First-principles data

Within PBEsol+D3, monoclinic AgClBr<sub>2</sub> (C2/m) is found to have a computed band gap E<sub>g</sub> of 0.24 eV.
monoclinic CuMnBiSe<sub>3</sub> (P2<sub>1</sub>/m) was studied in HSE06 (remark: not the ground state), where its computed band gap E<sub>g</sub> equals 0.76 eV.
the (010) orthorhombic ordered Cd<sub>0.5</sub>Zn<sub>0.5</sub>O surface (Pna2<sub>1</sub>) (film 13.7 angstroms in thickness) was studied in PBEsol, where its computed band gap E<sub>g</sub> equals 0.55 eV.
Ti2NbVPt12 (I4/mmm) was studied in PBEsol, where its computed band gap E<sub>g</sub> equals 0.00 eV.
Within HSE06, the (100) surface of HfTa6Mo2 (C2/m) (9.8 Å film) is found to have a computed band gap E<sub>g</sub> of 0.00 eV.
Within HSE06+D3, Sc2TeSeCl2 (C2/c) is found to have a computed band gap E<sub>g</sub> of 1.73 eV.
The (110) surface of Au3Ag2 (P4/m) (18.0 Å film) was studied in HSE06, where its computed band gap E<sub>g</sub> equals 0.00 eV.
the (001) tetragonal YAu<sub>2</sub> surface (I4/mmm) (film 13.4 angstroms in thickness) was studied in vdW-DF3-opt2, where its computed band gap E<sub>g</sub> equals 0.00 eV.
A 2D form of trigonal La<sub>2</sub>SnI<sub>2</sub> (P-3m1) (2 layers thick) was studied in HSE06+D3, where its computed band gap E<sub>g</sub> equals 0.54 eV.
Within LDA, a 2D form of monoclinic GeSSe (P2<sub>1</sub>/c) (1L) is found to have a computed band gap E<sub>g</sub> of 2.14 eV.
tetragonal UCuC<sub>2</sub> (P4/nmm) was studied in HSE06, where its computed band gap E<sub>g</sub> equals 0.00 eV.
A (001) film of AuAg4 (about 10 Å thick ({100} on the underlying cubic axes), with Cu for the outermost Ag) was studied in HSE12+SOC, where its computed band gap E<sub>g</sub> equals 0.00 eV.
Within mTASK, tetragonal Ag<sub>2</sub>CdGeTe<sub>4</sub> (I-4) is found to have a computed band gap E<sub>g</sub> of 0.79 eV.
the (110) tetragonal Co<sub>5</sub>Si surface (P4/mmm) (film 7.3 angstroms in thickness) was studied in HISS, where its computed band gap E<sub>g</sub> equals 0.00 eV.
the (010) orthorhombic ordered Cd<sub>0.2</sub>Zn<sub>0.8</sub>Se<sub>0.8</sub>Te<sub>0.2</sub> surface (Imm2) (film 4.1 angstroms in thickness) was studied in LDA, where its computed band gap E<sub>g</sub> equals 1.59 eV.
The (110) surface of ScZrRuIr (F-43m) (9.1 Å film) was studied in r2SCAN+SOC, where its computed band gap E<sub>g</sub> equals 0.00 eV.
Within r²SCAN, rhombohedral ZnSnSbBi (R3m) is found to have a computed band gap E<sub>g</sub> of 0.00 eV.
Within HSE06, a thin (010)-oriented layer of diiron carbide (approximately 10 Å thick, with Mn on the outermost Fe sites) is found to have a computed band gap E<sub>g</sub> of 0.00 eV.
the (100) tetragonal LaPd<sub>6</sub>Te<sub>2</sub> surface (I4mm) (film 6.2 angstroms in thickness) was studied in PBEsol, where its computed band gap E<sub>g</sub> equals 0.00 eV.
The (0001) surface of Ta3Mo4 (R-3m) (19.5 Å film) was studied in r²SCAN, where its computed band gap E<sub>g</sub> equals 0.00 eV.
Within HISS, the (001) tetragonal RuPt<sub>2</sub> surface (I4/mmm) (film 11.7 angstroms in thickness) is found to have a computed band gap E<sub>g</sub> of 0.00 eV.
monoclinic Ti<sub>8</sub>Al<sub>2</sub>CN<sub>3</sub>O<sub>2</sub> (Cm) was studied in HSEsol, where its computed band gap E<sub>g</sub> equals 0.00 eV.
Within r²SCAN, triclinic V<sub>9</sub>Te<sub>5</sub>Se<sub>3</sub> (P1) is found to have a computed band gap E<sub>g</sub> of 0.00 eV.
Within PBEsol, the (101) surface of Ho2SbO2 (I4/mmm) (3.6 Å film) is found to have a computed band gap E<sub>g</sub> of 0.00 eV.
TlPS3 (Immm) was studied in r2SCAN+SOC, where its computed band gap E<sub>g</sub> equals 2.11 eV.
Within HSE12s, the (110) tetragonal TaAu<sub>4</sub> surface (I4/mmm) (film 6.2 angstroms in thickness) is found to have a computed band gap E<sub>g</sub> of 0.00 eV.
monoclinic Sc<sub>3</sub>GeTe<sub>2</sub> (C2/c) was studied in PBEsol, where its computed band gap E<sub>g</sub> equals 0.00 eV.
Within r²SCAN, the (110) orthorhombic Mg<sub>2</sub>Zn<sub>3</sub>Ga<sub>4</sub> surface (Fmmm) (film 4.4 angstroms in thickness) is found to have a computed band gap E<sub>g</sub> of 0.00 eV.
Experiment gives bulk BiSeI (Pnma) a band gap of 1.31 eV (single crystal, optical measurement). A 2D form of monoclinic bismuth selenoiodide (P2<sub>1</sub>/m) (1L) was studied in HSE06+D3, where its computed band gap E<sub>g</sub> equals 2.17 eV.
Within DD-PBE0, hexagonal Ga<sub>5</sub>BN<sub>6</sub> (P-62m) is found to have a computed band gap E<sub>g</sub> of 3.16 eV.
Within PBEsol, the (10-10) hexagonal ZrCu<sub>2</sub>Ga surface (P6<sub>3</sub>/mmc) (film 3.6 angstroms in thickness) is found to have a computed band gap E<sub>g</sub> of 0.00 eV.
Within HSE06, hexagonal Sc<sub>3</sub>Si<sub>5</sub> (P-62m) is found to have a computed band gap E<sub>g</sub> of 0.00 eV.